Computed values

| Formula | Symmetry | Case | Method | Remark | Result | measured |
|---|---|---|---|---|---|---|
| TaNbMoP₃ | No. 156 | (0001) biaxial strain, ε = -1% | DFT-PBEsol | - | cell volume per atom 15 A^3/atom | - |
| BaO | No. 129 | - | PBE+D3(BJ) | - | calculated density 6.244 g/cm3; mean nearest-neighbour distance 2.574 Å; a-axis lattice constant 4.657 Å; c 3.759 Å; mean Ba-site bond distance (CN = 4) 2.574 Å | BaO (halite, Fm-3m): density 6.09 g/cm³ (calculated from molar volume) |
| Cu₂HgSiSe₄ | No. 82 | - | PET-OMat-S (machine-learned potential) | - | Hill-averaged shear modulus GH 22.04 GPa; E_Hill 58.61 GPa; single-crystal elastic constant C11 75.66 GPa; single-crystal elastic constant C12 45.83 GPa; single-crystal elastic constant C13 49.32 GPa; single-crystal elastic constant C33 75.50 GPa | - |
| InAl₅Sb₆ | No. 157 | (101̄0) biaxial strain, ε = -1.2% | GLLB-SC | - | calculated energy gap 1.4 eV | - |
| SrCaPb₂O₆ | No. 123 | - | MACE-MPA-0 (machine-learned potential) | - | cell volume per atom 15 A^3/atom | - |
| Mg₂CdZn₃O₆ | No. 8 | -2.25% axial strain along [001] at fixed cross-section | vdW-DF-cx | - | average electron effective mass 0.21 m₀ | - |
| Pt₃NiGeSi₃ | No. 6 | - | DFT-PBEsol | - | cell volume per atom 14 A^3/atom | - |
| TiVS₄ | - | freestanding sheet, at the lattice parameters of HfVS₄ | DFT-PBEsol | - | mean nearest-neighbour distance 2.393 Å; thickness t measured between outermost atomic centres 2.788 Å; mean Ti-site bond distance (CN = 6) 2.424 Å | - |
| SnSi₂ | No. 74 | applied [100]–[001] shear of +1.5% | WC | - | calculated energy gap 0.0 eV | - |
| WMoS2Se2 | P-6m2 | +1% biaxial strain in the (0001) plane | r2SCAN+D3(BJ)-ATM | - | energy difference ΔE with respect to the unstrained lattice 3.141 meV atom⁻¹; mean biaxial stress (tension positive) 2.551 GPa | - |
| B₆P | No. 166 | - | DFT-PBEsol | - | low-frequency dielectric constant 8 | - |
| ZnCl2 | R-3m | - | PET-MAD-S 1.6+D3(BJ) (machine-learned potential) | - | cell volume per atom 21 A^3/atom | ZnCl2 (P21/c): volume 25.33 Å³/atom (diffraction) |
| ZrGeO₄ | No. 65 | +3% uniaxial strain parallel to [100] | DFT-PBE | - | average high-frequency dielectric constant 4.917; directionally averaged long-wavelength refractive index 2.217 | - |
| HfTa3O8 | C2/m | - | DFT-PBE | - | cell volume per atom 12 A^3/atom | - |
| GaAl₃N₄ | No. 6 | -1% uniaxial strain parallel to [100] | PET-MAD-S 1.6 (machine-learned potential) | - | cell volume per atom 11 A^3/atom | - |
| VNiF | No. 160 | - | TPSS | - | calculated energy gap 0.0 eV | - |
| AlB₃N₃P | No. 44 | at 1.5 GPa | DFT (r2SCAN) | - | calculated minimum vertical band gap 2.478 eV | - |
| ScIn3N4 | Pm-3m | +2.4% uniaxial strain along [111] | DFT-PBE | - | cell volume per atom 13 A^3/atom | - |
| Ca₂HfZrO₆ | No. 225 | - | DFT-PBEsol | - | a-axis lattice constant 8.174 Å; calculated density 5.423 g/cm3; mean nearest-neighbour distance 2.212 Å | - |
| YBiTe₂ | No. 156 | applied [11̄00]–[0001] shear of +3.6% | PBE+D3(BJ) | - | energy difference ΔE with respect to the unstrained lattice 2.979 meV atom⁻¹; shearing stress 0.801 GPa | - |
| Ti₂RuCu | No. 123 | - | MACE-MPA-0 (machine-learned potential) | - | bulk modulus K 144 GPa | - |
| Ti2S3O | Amm2 | - | DFT (LDA) | - | DOS(EF) 0.072 states/eV per atom | - |
| HfSiC2 | Cm | - | MACE-MPA-0+D3(BJ) (machine-learned potential) | - | formation energy 0.0 eV per atom | - |
| GeSi₃O₈ | No. 5 | (001) biaxial strain, ε = -1.2% | DFT (r2SCAN) | - | directionally averaged hole effective mass (harmonic mean) 2.429 m₀ | - |
| Co₂Pd | No. 164 | +1.5% (0001) biaxial strain, out-of-plane dimension fixed | DFT (LDA) | - | net spin moment 1.2 μB/atom | - |
| Mn2S3 | R-3c | - | DFT-PBE | not the ground state | electronic DOS in a window of about ±0.2 eV centered on the Fermi energy 0.516 states/eV per atom; DOS spin polarization near EF -73.62 %; largest atomic spin magnetic moment 1.955 μ_B | - |
| HfNb₄C₂N₃ | No. 166 | - | DFT-PBEsol | doubtful: it includes the strain energy of another functional's geometry | formation energy -1.1 eV per atom | - |
| rutile TaO₂ | No. 136 | at 6 GPa | revTPSS | - | electronic DOS in a window of about ±0.2 eV centered on the Fermi energy 0.370 states/eV per atom | - |
| Cd₅S₂SeTe₂ | No. 160 | - | DFT (LDA) | - | cell volume per atom 28 A^3/atom | - |
| CdZnSeTe | No. 25 | +2% (001) biaxial strain, out-of-plane dimension fixed | PET-MAD-S 1.6 (machine-learned potential) | - | energy difference ΔE with respect to the unstrained lattice 6.775 meV atom⁻¹; mean biaxial stress (tension positive) 1.826 GPa | - |
| K₂SeBr₆ | No. 225 | - | PBEsol+D3(BJ) | doubtful | directionally averaged hole effective mass (harmonic mean) 0.847 m₀ | - |
| NaAsF₆ | No. 148 | - | DFT-PBE | - | c 14.32 Å; calculated density 2.899 g/cm3; mean nearest-neighbour distance 1.845 Å | a = 5.336, c = 13.979 Å (powder XRD) |